V₅Si₃O (P6₃/mcm) by PBE => mass density 5.45 g/cc, energy relative to competing phases 77 meV per atom, cohesive energy per atom 5.71 eV atom⁻¹, D(E_F) 0.75 per eV per atom
LiAgS (F-43m) by r2SCAN+rVV10 => modulus of rigidity 19 GPa, modulus of elasticity 53 GPa
Mn₂Ni₄RhCu (I4/mmm) by PBE => volume 11.9 Å3/atom
Nb₂Se (C2/m) by r2SCAN => volume 18.8 Å3/atom; vs experiment: volume = 18.51 Å³/atom (diffraction)
Cs₃TeCl (P6₃/mmc) by r2SCAN+rVV10 => volume 43.4 Å3/atom
Cs₃Na₂SiAs₃ (C2/m) by PBE => mass density 3.84 g/cc, energy relative to competing phases -2 meV per atom, cohesive energy per atom 2.42 eV atom⁻¹
Rb₃AuTe (P6₃/m) by r2SCAN+rVV10 => mass density 4.72 g/cc, cohesive energy per atom 2.58 eV atom⁻¹, D(E_F) 0.215 per eV per atom
CoIrBeSi (F4̄3m) by r2SCAN => mass density 11.08 g/cc, cohesive energy per atom 5.68 eV atom⁻¹, D(E_F) 0.20 per eV per atom
Co₂O(AsO₄) (C2/c) by r2SCAN+U => magnetic moment 0.00 μB/atom
CsAsO₃ (C222₁) by HSE06 => theoretical smallest valence-to-conduction band separation at the same k-point 5.61 eV
KAgO (P4₂/mmc) by r2SCAN => volume 20.3 Å3/atom; vs experiment: KAgO (I-4m2): volume = 22.34 Å³/atom (diffraction)
NaYF₄ (P3) by r2SCAN => formation energy -4.01 eV atom⁻¹; vs experiment: NaYF4 (alloy, P-6): formation enthalpy = -2311 kJ/mol (298 K, oxide melt solution calorimetry)
Y₄Ag₄O₉ (Cm) by r2SCAN => mass density 5.88 g/cc, energy relative to competing phases 51 meV per atom, cohesive energy per atom 5.45 eV atom⁻¹
TaCr₂B₄P (P6̄m2) by r2SCAN => magnetic moment 0.00 μB/atom
Ra₂NiTeO₆ (Fm3̄m) by r2SCAN => magnetic moment 0.00 μB/atom
RbLaCdTe₃ (Cmcm) by r2SCAN+rVV10 => formation energy -1.34 eV atom⁻¹
KLaS₂ (R3̄m) by r2SCAN => mass density 3.45 g/cc, cohesive energy per atom 4.87 eV atom⁻¹
BaH₂BO₃(OH) (P2₁) by r2SCAN+rVV10 => mass density 4.21 g/cc, energy relative to competing phases 20 meV per atom, cohesive energy per atom 5.06 eV atom⁻¹
ScIr3 (P63/mmc) by PBE => mass density 16.75 g/cc, energy relative to competing phases 62 meV per atom, cohesive energy per atom 7.07 eV atom⁻¹, D(E_F) 0.87 per eV per atom
Ti₂AlB₂ (P6̄m2) by r2SCAN => mass density 3.99 g/cc, energy relative to competing phases 17 meV per atom, cohesive energy per atom 5.90 eV atom⁻¹, D(E_F) 0.30 per eV per atom
NaBa₂NCl₂ (P3̄m1) by PBEsol => volume 25.2 Å3/atom
CaBi₃O₄Te₂ (Cmcm) by r2SCAN => formation energy -1.35 eV atom⁻¹
Tl₃NbSe₄ (I4̄3m), element: Tl by r2SCAN, harmonic => lowest zone-centre optical mode frequency calculated with r2SCAN (negative if imaginary) 28 cm⁻¹, r2SCAN maximum zone-center phonon frequency without the nonanalytic correction 312 cm⁻¹, r2SCAN frequency of the softest cell-doubling mode (imaginary shown as negative) 5 cm⁻¹, largest imaginary phonon frequency (r2SCAN, given as negative, 0 if none) 0 cm⁻¹, maximum phonon energy ħω_max (r²SCAN) 320 cm⁻¹, r2SCAN phonon frequency averaged over all modes 99 cm⁻¹
LuCu₂ScS₄ (P3m1) by HSEsol => volume 18.5 Å3/atom
Cs₂KMoF₆ (Fm3̄m) by r2SCAN+U => mass density 4.36 g/cc, energy relative to competing phases -59 meV per atom; vs experiment: density = 4.32 g/cm³ (elpasolite, powder)
YMnAl (Imma) by r2SCAN => volume 20.1 Å3/atom
InTeF7 (P21) by an optimally tuned hybrid (PBE-based, with a spin-orbit correction) => theoretical energy difference ΔE_g between the smallest direct and fundamental band gaps using the optimally tuned (OT) hybrid 0.00 eV
BaMn₂As₂ (I4/mmm) by r2SCAN => volume 23.4 Å3/atom
chalcopyrite AgInS₂ by DD-RSH-CAM with spin-orbit coupling => theoretical band gap E_g 1.93 eV; vs experiment: band gap = 1.9 eV (chalcopyrite)
Rb₃TlY₂O₆ (C2/m) by HSE06 => theoretical smallest valence-to-conduction band separation at the same k-point 3.38 eV
Sc₃AlO₆ (Pna2₁) by HSE06 => formation energy -3.48 eV atom⁻¹
Ni₃CuH₂ (Cmmm) by r2SCAN => magnetic moment 0.10 μB/atom